r2SCAN+rVV10 predicts that MgHgSi<sub>2</sub>As<sub>4</sub> (I-42m) has a G-modulus of 31 GPa and an elastic modulus of 80 GPa.
r²SCAN gives Pd2SbTe (P-6m2) a G-modulus of 29 GPa and an elastic modulus of 79 GPa.
r²SCAN gives Ca<sub>3</sub>TeO<sub>6</sub> (R-3) a G-modulus of 51 GPa and an elastic modulus of 133 GPa.
r²SCAN predicts that Ta₄ZnB (#125) has a G-modulus of 151 GPa and an elastic modulus of 370 GPa.
r2SCAN+rVV10 gives IrBi2 (P21/c) a G-modulus of 58 GPa and an elastic modulus of 147 GPa.
r²SCAN gives alpha-Zr (P63/mmc) a G-modulus of 41 GPa and an elastic modulus of 108 GPa. In experiments on Zr (P63/mmc), the shear modulus is 33 GPa (hexagonal) and the Young's modulus is 99 GPa (polycrystal, 325 K, quasistatic, commercial heat-exchanger material).
r²SCAN gives Cu<sub>6</sub>Zn<sub>3</sub>Ga (P2<sub>1</sub>/m) a G-modulus of 43 GPa and an elastic modulus of 117 GPa.
r²SCAN gives RhRuS<sub>4</sub> (P2<sub>1</sub>/c) a G-modulus of 86 GPa and an elastic modulus of 217 GPa.
r2SCAN+rVV10 predicts that ordered In<sub>0.25</sub>Ga<sub>0.75</sub>Se (P3m1) has a G-modulus of 18 GPa and an elastic modulus of 46 GPa.
r²SCAN predicts that ZrCr5P3 (P21/m) has a G-modulus of 88 GPa and an elastic modulus of 210 GPa.
r²SCAN gives ordered W<sub>0.5</sub>Mo<sub>0.5</sub>O<sub>3</sub> (Amm2) a G-modulus of 60 GPa and an elastic modulus of 155 GPa.
PBEsol predicts that Ti7Nb8C16Bi (P-1) has a G-modulus of 187 GPa and an elastic modulus of 456 GPa.
PBEsol predicts that Ti3Al (P63/mmc) has a G-modulus of 63 GPa and an elastic modulus of 161 GPa. Measurements on it find a shear modulus of 59 GPa and a Young's modulus of 145 GPa (α2).
r2SCAN+rVV10 predicts that chalcopyrite LiInTe<sub>2</sub> has a G-modulus of 12 GPa and an elastic modulus of 30 GPa.
r²SCAN gives FePd<sub>4</sub> (P4/mmm) a G-modulus of 68 GPa and an elastic modulus of 182 GPa.
r2SCAN+rVV10 gives RbCdCl<sub>3</sub> (Pnma) a G-modulus of 12 GPa and an elastic modulus of 32 GPa.
r²SCAN gives Mn<sub>5</sub>B<sub>3</sub> (I4/mcm) a G-modulus of 167 GPa and an elastic modulus of 389 GPa.
r2SCAN+rVV10 predicts that CeHf<sub>2</sub>N<sub>4</sub> (Cmcm) has a G-modulus of 126 GPa and an elastic modulus of 318 GPa.
r²SCAN predicts that Ti<sub>8</sub>O<sub>15</sub> (P-1) has a G-modulus of 99 GPa and an elastic modulus of 255 GPa.
r²SCAN predicts that BaAuSb (P6<sub>3</sub>/mmc) has a G-modulus of 29 GPa and an elastic modulus of 74 GPa.
r²SCAN gives MoBe<sub>16</sub>Sn<sub>7</sub>Ge<sub>8</sub>As<sub>32</sub> (P-4) a G-modulus of 50 GPa and an elastic modulus of 122 GPa.
r²SCAN predicts that Pt<sub>3</sub>CuAl (Cmmm) has a G-modulus of 77 GPa and an elastic modulus of 207 GPa.
PBEsol gives SbTeSe<sub>4</sub> (P2/m) a G-modulus of 13 GPa and an elastic modulus of 34 GPa.
r²SCAN gives VCo<sub>4</sub>Be<sub>3</sub> (P4/mmm) a G-modulus of 142 GPa and an elastic modulus of 354 GPa.
r2SCAN+rVV10 gives Ca2BiFeS5 (Pnma) a G-modulus of 18 GPa and an elastic modulus of 46 GPa.
r2SCAN+rVV10 predicts that AgCdZnGaS<sub>4</sub> (I-4) has a G-modulus of 22 GPa and an elastic modulus of 60 GPa.
r2SCAN+rVV10 gives InSiS<sub>3</sub> (P-31m) a G-modulus of 20 GPa and an elastic modulus of 51 GPa.
r²SCAN predicts that TiGeSi (C2/c) has a G-modulus of 106 GPa and an elastic modulus of 251 GPa.
r²SCAN gives Y<sub>2</sub>NiGa (P2<sub>1</sub>/m) a G-modulus of 35 GPa and an elastic modulus of 90 GPa.
r2SCAN+rVV10 gives Pd<sub>6</sub>AgHg<sub>5</sub> (P2/m) a G-modulus of 42 GPa and an elastic modulus of 115 GPa.
PBEsol gives Ti3C2N (Immm) a G-modulus of 212 GPa and an elastic modulus of 508 GPa.
r²SCAN gives Nb<sub>5</sub>Sn (P-3m1) a G-modulus of 49 GPa and an elastic modulus of 135 GPa.